Calculated properties

Within PBEsol, orthorhombic Al2B4N3P3 (C222) is found to have a heat of formation of -0.46 eV/atom.

Within r2SCAN, orthorhombic BaAs2InS4 (I222) is found to have a V/N of 24.6 Å³/atom.

tetragonal MgHgTe2 (P-4m2) was studied in RPA@r2SCAN, where its ΔE_mix vs. F-43m HgTe and F-43m MgTe equals 14.45 meV atom⁻¹.

tetragonal SrAg2Te2 (I4/mmm) was studied in PET-OMAD-S+D3(BJ) (machine-learned potential), where its V/N equals 25.1 Å³/atom.

Within r2SCAN+D3(BJ), triclinic SiSe (P-1) is found to have a density of states within about 0.4 eV of the Fermi energy of 0.050 states/eV per atom.

Within PBEsol, K2GaAlO4 (P2/m) is found to have a V/N of 11.6 Å³/atom.

Within SevenNet-0+D3(BJ) (machine-learned potential), rhombohedral HgIn4As4S (R3m) is found to have a min. optical phonon freq. at Γ (imag. as negative) of 22.15 cm-1.

Cs2PbZn2O4 (C2/m) was studied in M11, where its computed E_gap equals 7.87 eV.

monoclinic AuAg4Sn (C2/m) was studied in r2SCAN, where its V/N equals 18.3 Å³/atom.

epsilon-Ag3Sn (-1% isotropic strain within the (001) plane) was studied in HSE06, where its density of states within about 0.2 eV of the Fermi energy equals 0.219 states/eV per atom, its strain-induced change in total energy equals 1.400 meV atom⁻¹ and its average of the two in-plane principal stresses (tension taken as positive) equals -1.306 GPa.

tetragonal VPd2Zn (P4/mmm) was studied in PBEsol, where its density equals 9.994 g cm⁻³, its average nearest-neighbour interatomic distance equals 2.661 Å, its a equals 2.730 Å, its lattice parameter c equals 7.340 Å and its ⟨d_NN⟩ (Zn site, 12-fold coordination) equals 2.683 Å.

trigonal CdGe2SeTe2 (P3m1) was studied in HSE06, where its electron band mass equals 0.15 m0.

orthorhombic La2YSc (Pmmm) was studied in r2SCAN, where its heat of formation equals 0.04 eV/atom.

Within r2SCAN, tetragonal Ni3CuAl4 (P4/mmm) is found to have a V/N of 12.0 Å³/atom.

orthorhombic Sr4Ir2Pt2C3N (Fmmm) was studied in PBEsol, where its V/N equals 19.0 Å³/atom.

Within PBEsol, monoclinic In4I2BrCl (Cm) is found to have a V/N of 37.6 Å³/atom.

Y2GeMoO8 (I-4) was studied in HSE06+BSE, where its E_b (lowest direct exciton) equals 1.091 eV, its excitation energy of the lowest-lying bright excitonic state equals 3.078 eV and its refractive index at 589 nm including excitonic effects equals 2.130.

Rb2Cd2OSe2 (C2/m) was studied in r2SCAN, where its average distance from Cd to the nearest atom equals 2.113 Å.

beta-cristobalite AlPO4 was studied in r2SCAN, where its V/N equals 17.5 Å³/atom. Experimentally, AlPO4 (P3221) has a volume of 12.88 Å³/atom (298 K, diffraction).

Within PBEsol, tetragonal YGaOSe2 (P4/nmm) (keeping the YInOSe2 lattice) (remark: without LO-TO splitting) is found to have an ω_max(Γ) of 480 cm-1.

orthorhombic GaAl2PAs2 (Imm2) was studied in PBEsol, where its heat of formation equals -0.43 eV/atom.

tetragonal Sc2Se (P4/nmm) was studied in TM, where its heat of formation equals -1.11 eV/atom.

tetragonal YCo2Ge2 (I4/mmm) (+3% isotropic strain within the (001) plane) was studied in AM05, where its V/N equals 15.8 Å³/atom.

Sr3InO (Pm-3m) (+2% biaxial strain in the (001) plane) was studied in AM05, where its V/N equals 28.0 Å³/atom.

monoclinic Cd2Hg2ZnSe5 (Cm) (-0.75% isotropic strain within the (001) plane) was studied in Stillinger-Weber (force field), where its strain-induced change in total energy equals 0.859 meV atom⁻¹ and its average of the two in-plane principal stresses (tension taken as positive) equals -0.696 GPa.

tetragonal Cu5InAl4 (P4/mmm) was studied in HSE06, where its computed E_gap equals 0.00 eV.

Within HSE06, HfNbSi2C4 (P3m1) is found to have a min. optical phonon freq. at Γ (imag. as negative) of 59.93 cm-1.

Within PBEsol, hexagonal BaHfAu2Ga2 (P-6m2) (remark: without LO-TO splitting) is found to have an ω_max(Γ) of 202 cm-1.

In2Ga2AsP2Sb (P2) (at 1 GPa) was studied in PBEsol, where its min. optical phonon freq. at Γ (imag. as negative) equals 49.65 cm-1.

Within r2SCAN+D3(BJ), rhombohedral SrCdAsI (R-3m) is found to have a V/N of 32.3 Å³/atom.

tetragonal Lu3GaAlN5 (I4mm) (keeping the Sc3GaAlN5 lattice) was studied in r2SCAN, where its min. optical phonon freq. at Γ (imag. as negative) equals -118.5 cm-1.

rhombohedral LaTlSe2 (R-3m) was studied in PBEsol, where its V/N equals 30.8 Å³/atom.